Computed values

D03 Mn3Ga (Fm-3m) by DFT-r2SCAN (remark: not the ground state; doubtful) → magnetic moment 1.6 μ_B/atom [expt.: Mn3Ga (cubic D0_3, Fm-3m): saturation moment per atom 0.133 μB (film, 300 K, on V-buffered MgO, possible atomic disorder)]
Mg2Hg2SSe3 (P3m1) by vdW-DF-cx (remark: without LO-TO splitting) → highest optical phonon frequency at Γ 347 1/cm
Sb2O2Se (I4/mmm) by DFT-r2SCAN → mass per unit volume 6.943 g/cm^3, avg. NN distance r_NN 2.439 Å, length of lattice vector a 3.783 Å, c 11.85 Å, avg. NN distance at the Sb site (4 neighbors) 2.251 Å
Ti2ZnSn (P4/mmm) by DFT-PBEsol → elastic Debye temperature θ_D 404.2 K
BaSr3Cl4Br4 (I4mm) by DFT-r2SCAN (remark: doubtful) → directionally averaged hole effective mass (harmonic mean) 1.015 m₀
SrAgO2 (C2/m), under uniaxial strain of +2.4% in the [001] direction by SOGGA11-X → calculated energy band gap 3.3 eV
BaNiGe (P4/nmm) by DFT-r2SCAN → density of electronic states g(E) within roughly 0.2 eV on either side of the Fermi level 0.683 states/eV per atom, Drude plasma energy ħω_p averaged over directions 3.492 eV, ab-plane unscreened plasma frequency 4.063 eV, mean ρ_0 × λ over crystal directions 19.84 10⁻¹⁶ Ω m², basal-plane ρλ 14.86 10⁻¹⁶ Ω m²
bismite (bismuth sesquioxide), pressure: 15 GPa by PET-OMat-S (machine-learned potential) → volume per atom 15 Å^3/atom [expt.: Bi2O3 (P21/c) at ambient pressure: volume 16.47 Å³/atom (diffraction)]
V2IrC (R3m) by DFT-PBEsol → density of electronic states g(E) within roughly 0.2 eV on either side of the Fermi level 0.584 states/eV per atom, mean carrier speed at the Fermi energy 3.083 10⁵ m/s, G_VRH 160.0 GPa, VRH Young's modulus 406.6 GPa, elastic stiffness constant C11 514.5 GPa, elastic stiffness constant C12 180.8 GPa
Au4SnSb (P4mm) by DFT-r2SCAN (remark: doubtful: it relaxed to a cell whose proportions differ from the given one's by over 8%) → volume per atom 21 Å^3/atom
CsAgS (P6_3/mmc) by DFT-r2SCAN → directionally averaged hole effective mass (harmonic mean) 0.270 m₀
LuCuO2 (P6_3/mmc), -1.5% isotropic strain within the (10-10) plane by DFT-HSE06 → calculated energy band gap 3.9 eV
PdPt3Ag4 (C222) by EAM (force field) → G_VRH 54.13 GPa, VRH Young's modulus 148.2 GPa, max. Γ phonon freq. (computed cell) 208.9 1/cm, mixing enthalpy with respect to I41/amd PdAg and I41/amd PtAg 17.93 meV per atom, Hill-averaged Poisson ratio 0.369, longitudinal acoustic velocity (polycrystalline average) 4.135 km s⁻¹
WPt2Co (Cmmm) by DFT-PBEsol → magnetic moment 0.6 μ_B/atom
silicon(IV) bromide (I-42m), pressure: 2 GPa by HSE06+D3 (remark: without LO-TO splitting) → highest optical phonon frequency at Γ 487 1/cm
Na3YP2O8 (C2/m) by DFT-PBEsol → elastic Debye temperature θ_D 458.1 K